cubic perovskite barium titanate, +1% uniaxial strain along [110] by rigid-ion Morse (force field) => volume 13 A^3/atom [experiment: unstrained BaTiO3 (Pm-3m): volume = 12.89 Å³/atom (diffraction)]
TaPtGe (P4/nmm) by MACE-MPA-0 (machine-learned potential) => stiffness matrix element C11 97.01 GPa, stiffness matrix element C12 116.9 GPa, stiffness matrix element C13 121.2 GPa, stiffness matrix element C33 332.8 GPa, stiffness matrix element C44 -113.7 GPa
W$_2$S$_3$Se (P3m1), at 1.5 GPa by GFN1-xTB (tight binding) => calculated band gap 1.5 eV
HfTi$_3$O$_8$ (Cm) by HSEsol => calculated band gap 4.4 eV
SiO$_2$ (silica) (P6$_3$22), +1.2% biaxial strain in the (0001) plane by Tersoff (force field) (remark: without LO-TO splitting) => highest phonon wavenumber at q = 0 (without LO–TO splitting) 1231 cm⁻¹ [experiment: unstrained SiO2 (rutile (stishovite), P42/mnm): highest zone-centre phonon = 967 cm⁻¹ (Raman scattering)]
Al$_3$NP$_2$ (P3m1) by revPBE (remark: without LO-TO splitting) => highest phonon wavenumber at q = 0 (without LO–TO splitting) 644 cm⁻¹
CaBi$_2$O$_4$ (R3m) by GGA-PBE => lattice parameter along the a axis 7.055 Å, c 17.30 Å, theoretical density 6.975 g cm⁻³, avg. NN distance r$_{NN}$ 2.317 Å, minimum distance from Bi to any other atom 2.249 Å
delta-vanadium pentoxide by MACE-MPA-0 (machine-learned potential) => volume 11 A^3/atom [experiment: V2O5 (Pmmn): volume = 12.65 Å³/atom (diffraction)]
TaNb$_3$C$_4$ (Pmmm), +3% uniaxial strain along [001], other dimensions held by GGA-PBE => average DOS within approximately ±0.2 eV of the Fermi level 0.358 states/eV per atom
YSc$_2$In$_2$N$_5$ (Cmcm) by r²SCAN => volume 13 A^3/atom
cinnabar HgTe (P3121) by MACE-MPA-0 (machine-learned potential) => minimum optical phonon frequency ω$_{min}$ at the Γ point (imaginary modes negative) 23.58 cm⁻¹
TiMo$_2$CrB$_4$ (Amm2), -1% biaxial strain in the (100) plane by PET-OMat-S (machine-learned potential) => energy relative to the unstrained structure 3.343 meV atom⁻¹, avg. in-plane stress (+ = tension) -5.580 GPa
InGaAs$_2$ (Pmn2$_1$) by SCAN => volume 25 A^3/atom
Ga3P2Sb (I-4m2) by r²SCAN => Debye temperature derived from elastic moduli 364.9 K
Mn$_6$ZnGeC$_2$ (P4/mmm), +1.5% uniaxial strain along [001], other dimensions held by AM05 => average DOS within approximately ±0.2 eV of the Fermi level 0.773 states/eV per atom, spin polarisation near the Fermi level -34.44 %, largest atomic spin magnetic moment 1.930 Bohr magnetons
SbPbS$_2$ (P6$_3$/mmc) by r²SCAN => calculated band gap 0.0 eV
TaVO5 (P2/m), +1% biaxial strain in the (001) plane by GGA-PBEsol => energy relative to the unstrained structure 0.346 meV atom⁻¹, avg. in-plane stress (+ = tension) 0.619 GPa
ScAl3N4 (Cm) by PET-MAD-S 1.6 (machine-learned potential) => enthalpy of formation -1.6 eV per atom
Mg$_2$CdZn$_2$O$_5$ (R3m) by MACE-MPA-0 (machine-learned potential) => volume 13 A^3/atom
AuGa4 (Ccce) by GGA-PBE => calculated band gap 0.0 eV
Cu$_2$GeSe$_3$ (copper germanium selenide) (Cc) by SevenNet-l3i5 (machine-learned potential) => volume 22 A^3/atom [experiment: volume = 21.48 Å³/atom (293 K, diffraction)]
PbHfO$_2$S (P4/mmm), at 15 GPa by GGA-PBEsol => calculated band gap 1.2 eV
CoPtCu$_6$ (P$\bar{6}$m2) by PET-OMat-S (machine-learned potential) => stiffness matrix element C44 40.76 GPa
Sr$_2$SbCl (P4/mmm) by GGA-PBEsol => volume 34 A^3/atom